First-principles data

| Formula | Symmetry | Case | Method | Remark | Result | measured |
|---|---|---|---|---|---|---|
| Al2Se5 | C2/m | sheet, 4 layers | r2SCAN+D3(BJ) | - | mean electron mass 0.27 electron masses | - |
| Ba3Fe2AlO9 | P-3m1 | Sr at the Ba position (site 2 of 2), 1/9 substitution | LDA | doubtful: it includes the strain energy of another functional's geometry | substitution energy 0.0 eV | - |
| HfNb2VC4 | I4/mmm | (100) surface, 6.6 Å film | PBEsol | - | surface energy 1.6 J/m² | - |
| Ca2TiGeO6 | I4/m | - | PBEsol | doubtful | hole mass (harmonic mean over directions) 1.751 m_e | - |
| Ru3Co2Ni2 | R-3m | - | MACE-MPA-0 (machine-learned potential) | - | energy of formation 0.2 eV per atom | - |
| Cd5ZnS3Se3 | Cm | neutral Cd monovacancy (site 2 of 5), relative to the pure elements, supercell of 24 atoms | r2SCAN+rVV10 | doubtful: it includes the strain energy of another functional's geometry | defect formation energy 3.9 eV | - |
| WMoSi2 | P4mm | neutral W-on-Si antisite (next to 2 Mo, 8 Si and 4 W), 32-atom cell, from the pure elements | PBEsol | - | defect formation energy 2.9 eV | - |
| Ga2SeS | Cm | two-dimensional crystal, 1-layer | r2SCAN+D3(BJ) | - | mean distance to the nearest neighbour 2.370 Å; height between the outermost atoms 4.828 Å; lattice constant a 3.668 Å; lattice constant b 19.03 Å | - |
| Ti5Te | Cmmm | (100) facet, 4.0 Å thick film | HSE06 | - | work function 3.8 eV | - |
| CoSb2O6 | P-31m | - | r2SCAN | not the ground state | lattice constant a 5.189 Å; lattice constant c 4.454 Å; density 6.370 g/cm³; mean distance to the nearest neighbour 2.012 Å; shortest distance between two atoms 1.994 Å | a = 5.132, c = 4.552 Å (powder XRD) |
| Mg4Cu2Zn | R-3m | (0001) facet, 14.1 Å thick film | LDA | - | work function 3.5 eV | - |
| ScZn2 | P6/mmm | neutral Zn on the Sc site, Sc-rich case, periodic cell with 36 atoms | MACE-MPA-0 (machine-learned potential) | - | defect formation energy 1.8 eV | - |
| YGaCu2O4 | Imm2 | - | SevenNet-l3i5 (machine-learned potential) | - | energy of formation -1.8 eV per atom | - |
| Ti7Rh | Immm | (100) facet, 7.7 Å thick film | r2SCAN+D3(BJ)+SOC | - | density of states within about 0.2 eV of the Fermi level 1.286 states/eV per atom | - |
| ScPdIn2 | Cmcm | (001) facet, 7.3 Å thick film | PBEsol | - | density of states within about 0.2 eV of the Fermi level 0.679 states/eV per atom | - |
| Bi2S3O12 | C2/c | Nb at the S position (site 1 of 2), 1/6 substitution | SCAN+rVV10 | doubtful: it includes the strain energy of another functional's geometry | substitution energy -1.2 eV | - |
| cobalt monoaluminide (CoAl) | P213 | - | PET-OMat-S (machine-learned potential) | - | bulk modulus 158 GPa | CoAl (CsCl type, Pm-3m): bulk modulus 162 GPa |
| Zn2Cd4S5Se | P1 | - | HISS | - | mean electron mass 0.18 electron masses | - |
| CdZn4S5 | Cm | neutral S monovacancy (site 2 of 5), 30-atom host supercell | HSE06 | - | calculated widest gap near the Fermi level 2.671 eV; calculated gap between filled and empty levels 2.671 eV | CdZn4S5 (alloy, F-43m): band gap 3.25 eV (film, 190 nm, optical absorption) |
| V2Te9 | C2/c | neutral interstitial F atom, 44-atom host supercell | HSE06+D3(BJ) | doubtful: the cells may be in different spin or electronic states, so their differences needn't come from the stated change | calculated widest gap near the Fermi level 0.435 eV; calculated gap between filled and empty levels 0.435 eV; net spin moment of the cell 7 μB; largest spin moment on one atom 1.832 μB | - |
| La3AlO6 | Cmc21 | P substituting for O (site 3 of 4), 1 in 24 | GW (G0W0@HSE06) | - | calculated gap between filled and empty levels 2.564 eV | - |
| Ca2PtSi | R3m | Au substituting for Pt, 1 in 7 | r2SCAN | - | lattice constant a 4.199 Å; lattice constant c 22.73 Å; mean distance from the doped site to its 3 nearest neighbours 2.494 Å; change in volume per atom 0.768 % | - |
| SnGeSi4 | I-4m2 | - | optPBE-vdW | - | hole mass (harmonic mean over directions) 0.158 m_e | - |
| cubic indium monoarsenide | F-43m | Te at the In position, 1/16 substitution | WC | doubtful: it includes the strain energy of another functional's geometry | substitution energy 2.4 eV | - |
| VMn2Ga | Fm-3m | (110) facet, 4.1 Å thick film | PBEsol+DMFT | - | largest lasting moment of a d shell in the paramagnet 3.400 μB; largest instantaneous moment of a d shell 3.580 μB | - |
| CsCuAs | C2/m | (010) surface, 4.1 Å film | r2SCAN+SOC | - | calculated band gap 0.3 eV | - |
| NaLa2RuO6 | P21/c | Ba at the La position, 1/8 substitution | r2SCAN+D3(BJ) | not the ground state | net spin moment of the cell 11 μB; largest spin moment on one atom 1.681 μB | - |
| Ni5GeAs2 | Immm | (001) facet, 16.8 Å thick film | vdW-DF3-opt2 | - | density of states within about 0.2 eV of the Fermi level 0.600 states/eV per atom | - |
| TaV5Rh2 | P-4m2 | Mn at the Ta position, 1/4 substitution | PBEsol | - | density of states within about 0.4 eV of the Fermi level 1.014 states/eV per atom; spin polarisation near the Fermi level 0.43 %; net spin moment of the cell 0.954 μB; largest spin moment on one atom 1.255 μB | - |
| Sr2Cu4ZnSi3 | C222 | Ga at the Si position (4-fold site), 1/9 substitution | PET-OMat-S (machine-learned potential) | - | substitution energy 0.0 eV | - |
| Hf5SSe9 | P1 | Te at the Se position (site 7 of 9), 1/18 substitution | HSE06+D3(BJ) | - | calculated widest gap near the Fermi level 1.057 eV; calculated gap between filled and empty levels 1.057 eV | - |
| TiNb2Ru3 | P4/mmm | (110) facet, 10.7 Å thick film | HSE06 | - | calculated band gap 0.0 eV | - |